| Crystal | Space group | System | observed | Functional | Result |
|---|---|---|---|---|---|
| La2ScZrAs4 | P2/m, #10 | neutral La-site vacancy (site 2 of 2), 32-atom simulation cell | - | rev-vdW-DF2 | near-Fermi-level density of states (DOS, window half-width ≈ 0.4 eV) 0.233 states/eV per atom |
| Hf2NbTe6 | - | sheet | - | HISS | vacuum work function 4.79 eV |
| CaSc4Ni5 | P4/mmm | (110) surface, 9.0 Å film | - | BEEF-vdW | near-Fermi-level density of states (DOS, window half-width ≈ 0.2 eV) 0.683 states/eV per atom |
| In3PAsSb | Pm | neutral P-on-As antisite (site 2 of 2), 24-atom cell, from the pure elements | - | DFT (r2SCAN) | defect formation enthalpy ΔHf 0.15 eV |
| Hf3Ti4TaN8 | R-3m | neutral Ti-on-Hf antisite, 32-atom cell | - | hybrid DFT (HSE06) | near-Fermi-level density of states (DOS, window half-width ≈ 0.4 eV) 0.321 states/eV per atom |
| Ag2CdZn3Ga2S8 | P1, #1 | Cl substituting for S (site 2 of 8), substituted fraction x = 1/16 | - | optPBE-vdW | M_tot per cell 0.924 μ_B; maximum spin magnetic moment on a single atom 0.265 μ_B |
| MgY2Au | P4/mmm, #123 | (110)-oriented surface, film 7.8 angstroms in thickness | - | DFT (r2SCAN) | average nearest-neighbor distance ⟨dNN⟩ 3.072 Å; vertical distance between the film's topmost and bottommost nuclei 5.306 Å; shortest interatomic distance 2.950 Å |
| TaWCr2 | Fm-3m, #225 | vanadium substituting for Cr, substituted fraction x = 1/16 | - | OFR2 | near-Fermi-level density of states (DOS, window half-width ≈ 0.4 eV) 0.653 states/eV per atom |
| Na2LaTlI6 | R3, #146 | neutral La antisite on the Na site (site 2 of 2), 30-atom simulation cell | - | DFT (LDA) | calculated largest energy gap near the Fermi level 2.414 eV; calculated E_gap (HOMO-LUMO) 0.103 eV |
| SrAu2SiSe4 | I222, #23 | (010)-oriented surface, film 7.7 angstroms in thickness | - | hybrid DFT (HSE06) | calculated band gap Eg 2.48 eV |
| SrCoSi | P4/nmm, #129 | (100)-oriented surface, film 7.7 angstroms in thickness | - | r2SCAN+rVV10 | surface formation energy 1.34 J/m^2 |
| BaAs2O6 | C2/c, #15 | Ge substituting for As (6-fold site), substituted fraction x = 1/8 | - | DFT (r2SCAN) | unit-cell parameter a 7.364 Å; cell parameter along the b axis 17.88 Å; lattice parameter c 5.022 Å; mean distance between the dopant and its 6 nearest neighbours 1.911 Å; lattice volume change on a per-atom basis -0.271 % |
| Mg3Mn2SnBr18 | P-1, #2 | - | - | hybrid DFT (HSE06) | maximum spin magnetic moment on a single atom 3.688 μ_B |
| CsSr2Nb3O10 | P4/mmm | Mo substituting for Nb (6-fold site), 1 in 6 | - | DFT (r2SCAN) | calculated largest energy gap near the Fermi level 1.070 eV; calculated E_gap (HOMO-LUMO) 0.000 eV |
| cubic rhenium trioxide | Pm-3m, #221 | Se substituting for O, substituted fraction x = 1/24 | - | DFT (r2SCAN) | unit-cell parameter a 3.739 Å; mean distance between the dopant and its 2 nearest neighbours 2.379 Å; lattice volume change on a per-atom basis -0.648 % |
| HfZrVS6 | R3 | neutral Hf vacancy, 36-atom cell | - | r2SCAN+D3(BJ)-ATM | M_tot per cell 0.000 μ_B; maximum spin magnetic moment on a single atom 0.000 μ_B |
| Sc3RuCoGa4 | P3, #143 | Cd substituting for Ga (4-fold site), substituted fraction x = 1/12 | - | PET-OMAD-S (machine-learned potential) | ΔE_sub 1.06 eV |
| Fe4RhPt | P2/m | - | - | DFT (LDA) | magnetic moment 2.10 Bohr magnetons per atom |
| Mn2CoSi | Pmmm, #47 | Ni substituting for Si, substituted fraction x = 1/8 | - | DFT (PBEsol) | ΔE_sub 2.09 eV |
| Zr6CI12 | R-3, #148 | - | a = 14.508, c = 10.007 Å (hexagonal axes) | hybrid DFT (HSE06) | unit-cell parameter a 14.89 Å; lattice parameter c 10.55 Å |
| TiSi4C5 | Imm2 | neutral C vacancy (next to 2 Si and 2 Ti), 50-atom cell | - | hybrid DFT (HSE06) | mean outward relaxation of the nearest neighbours around the defect -0.131 Å; maximum displacement of a host atom from its unrelaxed position 0.272 Å |
| KZrF5 | Immm, #71 | - | KZrF5 (P-1): volume = 13.64 Å³/atom (293 K, diffraction) | r2SCAN+D3(BJ)-ATM | volume per atom 20.0 Å³ per atom |
| NbPd | P4/mmm, #123 | (110)-oriented surface, film 9.8 angstroms in thickness | - | DFT (r2SCAN) | vacuum work function 4.15 eV |
| NiCuZnAl | P4mm, #99 | (110)-oriented surface, film 8.2 angstroms in thickness | - | vdW-DF-cx | near-Fermi-level density of states (DOS, window half-width ≈ 0.2 eV) 0.393 states/eV per atom |
| La5Ag2Sb | I4/mcm, #140 | neutral N interstitial defect, 32-atom simulation cell | - | DFT (PBEsol) | near-Fermi-level density of states (DOS, window half-width ≈ 0.4 eV) 1.182 states/eV per atom |
| Mg2Cu3P | P63/mmc | (10-10) surface, 8.6 Å film | - | DFT (PBEsol) | vacuum work function 3.84 eV |
| Na2AgCl3 | C2/m, #12 | Pb substituting for Ag, substituted fraction x = 1/5 | - | DFT (r2SCAN) | calculated largest energy gap near the Fermi level 3.015 eV; calculated E_gap (HOMO-LUMO) 0.000 eV |
| Hf2TaS4Se2 | C2/m, #12 | - | - | DFT (LDA) | calculated band gap Eg 0.00 eV |
| Ag5In4 | P-1, #2 | (001)-oriented surface, film 8.8 angstroms in thickness | - | r2SCAN+D3(BJ) | vacuum work function 4.17 eV |
| CaNb2Ru3 | P4/mmm, #123 | Mo substituting for Nb, substituted fraction x = 1/8 | - | PET-OMat-S (machine-learned potential) | ΔE_sub 1.09 eV |
| Mg12In3Bi | P4/mmm, #123 | neutral Mg-site vacancy (site 1 of 5), 32-atom supercell, elemental reference states | - | DFT (PBEsol) | defect formation enthalpy ΔHf 0.87 eV |
| LiCrBr4 | P2/m, #10 | nanosheet, 3 layers thick | - | vdW-DF-C09 | electron affinity χ 5.23 eV |